DFT results

Formula  Space group  expt.  Method  Remark  Result
SnO  Pmn21  -  PBEsol+D3(BJ)  doubtful: it includes the strain energy of another functional's geometry  structural energy difference relative to the Cmc21 form 10.91 meV/atom
α-AgF2  Pbca  a = 5.073, b = 5.529, c = 5.813 Å (diffraction, on the paper's own axes)  r2SCAN+D3(BJ)  doubtful  lattice parameter c 5.564 Å